DFT results

When Al2 Ga2 N3 P1 (space group P3m1) is calculated with HSE12s, the volume per atom is 12.6 Å³/atom. We ran r²SCAN on YRu intermetallic (space group Pm-3m) and found that its volume per atom is 19.5 Å³/atom. When CaMgPt2O6 (calcium magnesium platinum oxide) (space group R3) is calculated with vdW-DF3-opt1, the volume per atom is 11.3 Å³/atom. We ran rev-vdW-DF2 on PdPtSn2S8 (palladium platinum tin sulfide) (space group P-1) (+2.4% isotropic strain within the (100) plane) and found that its volume per atom is 21.6 Å³/atom. We ran GGA-PBEsol on Pb1 Se1 Te1 Zn1 (space group Cc) and found that its volume per atom is 28.4 Å³/atom. When Cd2 O6 P1 Y1 (space group R-3) is calculated with HSE, the volume per atom is 11.1 Å³/atom. We ran r2SCAN+D3(BJ)-ATM on Bi1 S2 Sb3 Te4 (space group R3m) and found that its volume per atom is 30.2 Å³/atom. We ran optPBE-vdW on Nb3As (niobium arsenide) (space group Pm-3n) and found that its volume per atom is 17.1 Å³/atom. Experiment gives Nb3As (P42/n) a volume of 17.22 Å³/atom (diffraction). We ran BEEF-vdW on Mg2AgHg3 intermetallic (space group R-3m) and found that its volume per atom is 24.5 Å³/atom. We ran r²SCAN on Br1 I2 Li2 Na1 (space group I4/mmm) and found that its volume per atom is 27.1 Å³/atom. When tetradymite-type Sb2SeTe2 (space group R-3m) (at 2 GPa) is calculated with rVV10, the volume per atom is 30.8 Å³/atom. Measurements on Sb2SeTe2 (R-3m) at ambient pressure find a volume of 30.32 Å³/atom (302 K, diffraction). When CuAu-I-type MnPd (uniaxial strain ∥ [001]: +2%) is calculated with GGA-PBEsol, the volume per atom is 14.0 Å³/atom. Experiment gives unstrained MnPd (P4/mmm) a volume of 14.84 Å³/atom (diffraction). When ordered In1.5Ga0.5SSe2 (space group Cm) is calculated with GGA-PBEsol, the volume per atom is 31.6 Å³/atom. We ran PET-OMAD-S (machine-learned potential) on C2 Si3 (space group Cm) and found that its volume per atom is 11.8 Å³/atom. We ran r²SCAN on ordered Ge0.375Si0.625 (space group R3m) and found that its volume per atom is 21.1 Å³/atom. When ZrGeO4 (space group Cmmm) (+1.6% biaxial strain in the (010) plane) is calculated with SevenNet-0 (machine-learned potential), the volume per atom is 11.8 Å³/atom. Measurements on unstrained ZrGeO4 (I41/a) find a volume of 10.41 Å³/atom (diffraction). When Mo2Al (space group P63/mmc) is calculated with HSE, the volume per atom is 15.1 Å³/atom. When IrPdCuGa intermetallic (space group F-43m) (pressure: 2.5 GPa) is calculated with DFT-LDA, the volume per atom is 12.8 Å³/atom. We ran HISS on rhombohedral LaGaO3 and found that its volume per atom is 11.6 Å³/atom. As measured, it has a volume of 11.91 Å³/atom (diffraction). We ran GGA-PBEsol on Au2Cu3 intermetallic (space group R-3m) and found that its volume per atom is 14.6 Å³/atom. We ran MACE-MPA-0 (machine-learned potential) on SrCuInS3 (strontium copper indium sulfide) (space group Cmcm) and found that its volume per atom is 21.2 Å³/atom. When KIrS2 (space group R3m) is calculated with PET-OMAD-S+D3(BJ) (machine-learned potential), the volume per atom is 18.9 Å³/atom. We ran r2SCAN+rVV10 on MgCu2HfTe4 (magnesium copper hafnium telluride) (space group I-42m) and found that its volume per atom is 29.4 Å³/atom. When ordered Ba0.8Ca0.2Te (space group I4/mmm) (+0.8% isotropic strain within the (110) plane) is calculated with HSE, the volume per atom is 42.3 Å³/atom. When ordered Hf0.5Ti0.5S2 (space group Imma) is calculated with GGA-PBEsol, the volume per atom is 20.3 Å³/atom. We ran PET-OMAD-S (machine-learned potential) on BaBe2N2 (barium beryllium nitride) (space group I4/mcm) and found that its volume per atom is 13.2 Å³/atom. When HfTiWPd intermetallic (space group P4mm) is calculated with GGA-PBEsol, the volume per atom is 16.6 Å³/atom. We ran r²SCAN on Ti2RuPtGa2 intermetallic (space group P-6m2) and found that its volume per atom is 14.8 Å³/atom. When Fe2Ga2Ge (space group C2/m) is calculated with HSE (remark: not the ground state), the volume per atom is 15.7 Å³/atom. When Hf2FeZn3 intermetallic (space group R-3m) is calculated with MACE-MPA-0 (machine-learned potential), the volume per atom is 15.6 Å³/atom. When Sr3SSe2 (space group Immm) is calculated with HISS, the volume per atom is 29.5 Å³/atom. We ran r²SCAN on Mg2CdCuS4 (magnesium cadmium copper sulfide) (space group R3m) and found that its volume per atom is 17.5 Å³/atom.